DFT results

WMoS3Se, sheet, +2% uniaxial strain in its plane, at right angles to a shortest lattice vector by Stillinger-Weber (force field) (remark: without LO-TO splitting) => top zone-centre optical mode 489 1/cm
BSe in R-3m, no. 166, at a pressure of 1 GPa by TASK => CBM effective mass 0.35 m₀
MnPdSeS3 in Cm, no. 8, under uniaxial strain of -0.8% in the [010] direction by HSE => calculated VBM–CBM gap 0.00 eV
YInOS2 in P4/nmm, no. 129 by MACE-MPA-0 (machine-learned potential) => shear modulus (VRH average) 36.56 GPa, E_Hill 94.04 GPa, c11 142.6 GPa, c12 42.71 GPa, c13 44.66 GPa, c33 113.3 GPa
Nb2InO6 in C2/m, no. 12, at a pressure of 4 GPa by r²SCAN => calculated VBM–CBM gap 0.00 eV
Rb2PbSe2 in Ibam, no. 72, in the Rb2PbTe2 lattice by GGA-PBEsol => directional harmonic mean hole mass ⟨1/mh*⟩⁻¹ 2.564 m₀
La2MnZnAs2S2 in P-4m2, no. 115, +1% equibiaxial strain in (100) by HSEsol => calculated VBM–CBM gap 0.79 eV
Cs2Cd2AsBi in P4mm, no. 99 by PET-OMAD-S (machine-learned potential) => cell volume per atom 33.7 A^3/atom
NaAlSe2 in I-42d, no. 122 by mBEEF (remark: doubtful: it relaxed to a cell whose proportions differ from the given one's by over 8%) => cell volume per atom 26.3 A^3/atom; vs measured: NaAlSe2 (C2/c): volume 24.88 Å³/atom (diffraction)
NbPt5Zn2 in I4/mmm, no. 139 by WC => calculated VBM–CBM gap 0.00 eV
In3Ga4AlN8 in Pm, no. 6 by r²SCAN => lowest photon energy hν with α ≥ 10 μm⁻¹ 3.082 eV, R at 589 nm 19.31 %, refractive index at a wavelength of 589 nm 2.536, optical constant k at λ = 589 nm 0.259, refractive index at a wavelength of 193 nm 2.376, optical constant k at λ = 193 nm 1.226
C6H21GaN3P in Cc by rVV10 => calculated lowest direct bandgap 4.269 eV
Pt8Li in I4/mmm, on the lattice of Pt8Cu by MACE-MPA-0 (machine-learned potential) => c44 89.10 GPa, polycrystalline Poisson's ratio ν (Hill average) 0.355, longitudinal wave velocity of the polycrystalline aggregate 3.975 km/s, isotropic aggregate VS 1.886 km/s, elastic Debye temperature θD 254.6 K
Sc3PdNi2 in P4/mmm, no. 123 by HSE => c33 212.7 GPa, c44 45.27 GPa, polycrystalline Poisson's ratio ν (Hill average) 0.293, longitudinal wave velocity of the polycrystalline aggregate 5.595 km/s, isotropic aggregate VS 3.028 km/s, elastic Debye temperature θD 395.6 K
LaY3Ag2 in P4/mmm, no. 123, under uniaxial strain of +3.6% in the [110] direction by SevenNet-l3i5 (machine-learned potential) => cell volume per atom 28.4 A^3/atom
Ti3VCrN5 in R3m, -1% biaxial strain in the (0001) plane by GGA-PBEsol => DOS near EF (about ±0.2 eV) 0.485 states/eV per atom, spin polarisation in the vicinity of the Fermi level 5.52 %, maximum local spin moment 1.894 μ_B, strain energy 3.237 meV/atom, average of the two in-plane principal stresses (tension taken as positive) -5.836 GPa